Computed values

r²SCAN+U+rVV10 gives KLi₂MnBr₆ (P1̄, no. 2) a volume of 28.9 Å³/atom.
r²SCAN+rVV10 gives Gd6BCl12 (R-3) a volume of 27.0 Å³/atom.
r2SCAN predicts that Ti₅Si (Cmmm, no. 65) has a volume of 16.2 Å³/atom.
r2SCAN predicts that SrAg₈In₄ (I4/mmm, no. 139) has a volume of 20.9 Å³/atom.
r2SCAN predicts that CaCu₆Al₅ (Fddd, no. 70) has a volume of 14.4 Å³/atom.
r²SCAN+U gives CuCd₂(PO₄)₂ (P1̄, no. 2) a volume of 12.6 Å³/atom. In the lab, it shows a volume of 12.51 Å³/atom (295 K, diffraction).
r2SCAN predicts that Ru₂GaP (P4/mmm, no. 123) has a volume of 12.9 Å³/atom.
r2SCAN predicts that K₃ReClF₆ (P4/mbm, no. 127) has a volume of 18.2 Å³/atom.
r²SCAN+rVV10 gives C₁₀H₁₄B₂CdCl₄N₂O₄ (P1̄, no. 2) a volume of 10.9 Å³/atom.
r²SCAN+U gives CuSO4·H2O (P-1) a volume of 9.8 Å³/atom. Measurements on CuSO4·H2O (P-1) find a volume of 9.69 Å³/atom (100 K, diffraction).
r²SCAN+rVV10 gives La₂CoN (Immm, no. 71) a volume of 23.9 Å³/atom.
r2SCAN gives V₅W₄Zn (P4/mmm, no. 123) a volume of 14.3 Å³/atom.